According to HSE06, AuClIRb [Cm] (lattice parameters set to KAuICl values) has a calculated smallest direct gap of 4.615 eV. According to PBEsol, Ca2InSbO6 [C2/m] (-1.6% biaxial strain in the (100) plane) has a calculated smallest direct gap of 2.534 eV. Measurements on unstrained Ca2InSbO6 (P21/c) find a band gap of 4.5 eV (powder, diffuse reflectance). According to DD-r2SCANH, ordered In0.5Ga0.5P [P3m1] (at p = 1 GPa) has a calculated smallest direct gap of 1.549 eV. Experiment gives In0.5Ga0.5P (alloy, F-43m) at ambient pressure a band gap of 1.9 eV (298 K, direct, random alloy (disordered Ga/In)). According to r2SCAN, NaLi2BiBr6 (sodium lithium bismuth bromide) [R3] has a calculated smallest direct gap of 3.904 eV. According to HISS+SOC, ordered Mo0.75W0.25O3 [P1] (under biaxial strain of +3% in the (001) plane, other dimensions fixed) has a calculated smallest direct gap of 3.546 eV, an energy relative to the unstrained cell of 11.87 meV/atom and a mean in-plane stress, positive in tension of 5.060 GPa. At the WC level, ordered Cd0.5Zn0.5S0.75Se0.25 [Pm] (lattice parameters set to Mg2Zn2S3Se values) shows a calculated smallest direct gap of 1.325 eV. According to DD-RSH-CAM, ordered CsSr0.5Ca0.5Cl3 [Fm-3m] has a calculated smallest direct gap of 8.509 eV. At the HSE06 level, PSbZn [I212121] shows a calculated smallest direct gap of 1.553 eV.